First-principles data

1. kesterite-type Cu2ZnSnSe4, +3% shear, axes [110] and [001]: r²SCAN+D3(BJ) (remark: doubtful: the gap is so narrow that the bands may be crossed or inverted) computed Eg (direct) 0.090 eV [lab value: unstrained Cu2ZnSnSe4 (I-4): band gap 1.0 eV (direct)]
2. Mg3PBr3 (Pm, no. 6), fixed Mg3PCl3 cell: HSE03 computed Eg (direct) 2.692 eV
3. ZrPt2S2Se4 (C2/m, no. 12): DD-PBE0 computed Eg (direct) 1.231 eV
4. ordered PbS0.6Se0.4 (R-3m, no. 166), -1.5% uniaxial deformation along [0001]: PBEsol (remark: doubtful: the gap is so narrow that the bands may be crossed or inverted) computed Eg (direct) 0.144 eV
5. Mg2Pb5Se2Te5 (R3m, no. 160): HSE06 computed Eg (direct) 0.908 eV
6. hafnium tin sulfide (HfSn2S6) (R-3, no. 148), at p = 2 GPa: optPBE-vdW computed Eg (direct) 0.868 eV
7. SbBiTeSe2 (Cm): HSE06+D3(BJ) computed Eg (direct) 0.977 eV [lab value: SbBiTeSe2 (alloy, R-3m): band gap 0.26 eV (5 K, onset of infrared transmittance)]
8. B5Bi2As2Sb (R3m, no. 160), +2% (0001) biaxial strain, out-of-plane dimension fixed: r²SCAN computed Eg (direct) 0.272 eV